Simulation summary

In experiments on WP2 (C2/m), the volume is 14.60 Å³/atom (diffraction). PBEsol gives alpha-WP₂ a volume of 14 Å³/atom.
PBEsol predicts that BaPdZn₂ (space group Cmcm) has a density of states within about 0.4 eV of the Fermi level of 0.474 states/eV per atom.
HSE06+D3 gives a sheet of Ga2TeSe (space group P63mc) (2 layers) a cleavage energy of 0.2 J/m2.
HSE06 predicts that Hf₂CoSb (space group P2₁/m) has a computed band gap of 0.0 eV.
PBEsol+DMFT predicts that Cu at the Fe position (CuFe) in CaIrFeGe₂ (space group I-4m2) (1 out of 5) has a largest lasting moment of a d shell in the paramagnet of 1.190 μB and a largest instantaneous moment of a d shell of 2.054 μB.
PBEsol predicts that the (110) surface of CaAlSi (space group I41md) (13.4 Å film) has a surface energy of 1.0 J/m2.
HSE06 gives Cd at the In position (CdIn) in Mg₆PtIn₂ (space group P31m) (1 out of 12) a substitution energy of 0.2 eV.
HSE06 gives a (001)-oriented film of In₂HfO₅ (thickness ≈ 11 Å, indices referred to the ordered cell, Sc substituted for the outermost In) a computed band gap of 4.5 eV.
PBEsol gives Ti₂WRu (space group P4/mmm) an elastic Debye temperature of 400.8 K.
r²SCAN+D3(BJ) predicts that Pt₅PdTe₁₂ (space group C2/m) has a mean distance from Te to its 3 nearest neighbours of 2.691 Å.
PBEsol predicts that the (11-20) InGa₄Bi surface (space group P6/mmm) (9.5 Å slab) (remark: doubtful) has a density of states within about 0.2 eV of the Fermi level of 0.379 states/eV per atom.
r2SCAN predicts that Sc₈Ir₄ZnIn (space group C2/m) has a density of states within about 0.4 eV of the Fermi level of 0.592 states/eV per atom and an energy of mixing from Sc4Ir2In and Sc4Ir2Zn in the R-3m structure of 6.210 meV/atom.
r²SCAN+SOC predicts that a neutral La vacancy (VLa) in La₂RuN₃ (space group Immm) (relative to the pure elements, supercell of 30 atoms) (remark: doubtful: it includes the strain energy of another functional's geometry) has a defect formation energy of 7.2 eV.
PBEsol predicts that Sn at the Al position (SnAl) in Au₅Al₂ (space group P-1) (1 out of 8) has a substitution energy of 0.7 eV.
rVV10 predicts that a freestanding sheet of GeAsSe (space group C2/m) (2-layer-thick film) has a cleavage energy of 0.5 J/m2.
r2SCAN gives the (10-11) Y₄SeS₂ surface (space group R-3m) (16.6 Å slab) a work function of 3.4 eV.
HSE06+D3(BJ) gives a neutral Te vacancy (VTe) (3-fold site) in β-TeI (space group C2/m) (24-atom supercell, I-rich conditions) (remark: doubtful: it includes the strain energy of another functional's geometry) a defect formation energy of 0.0 eV.
HSE06 predicts that a neutral Nb vacancy (VNb) (3-fold site) in Nb₆CP₂ (space group C2/m) (27-atom host supercell) has a density of states within about 0.4 eV of the Fermi level of 0.403 states/eV per atom.
HSE06 gives Rh at the Ir position (RhIr) in Cs₃IrO₄ (space group I4/mmm) (1 out of 4) a computed gap between filled and empty levels of 1.006 eV, a net spin moment of the cell of 8 μB and a largest spin moment on one atom of 0.854 μB.
HSE06 gives the (110) FeRh₂Al₃ surface (space group P4/mmm) (4.1 Å slab) a net moment of 0.4 μB/atom.
LDA predicts that PdNi6 (space group R-3m) (remark: doubtful: it includes the strain energy of another functional's geometry) has an energy of formation of 0.1 eV/atom.
r2SCAN predicts that Ag7AuAl2Sb (space group Cm) has a lattice constant a of 14.77 Å, a lattice constant b of 4.069 Å, a lattice constant c of 6.739 Å, a density of 9.639 g/cm³, a mean distance to the nearest neighbour of 2.770 Å and a β of the conventional cell of 106.4 °.
optB86b-vdW gives Ir at the Ta position (IrTa) in Ta₂AlC MAX phase (1 out of 16) (remark: doubtful: it includes the strain energy of another functional's geometry) a substitution energy of 2.1 eV.
PET-MAD-S 1.6 (machine-learned potential) gives the (110) Ba₄PoI₄ surface (space group C2/m) (9.2 Å slab) a surface energy of 0.4 J/m2.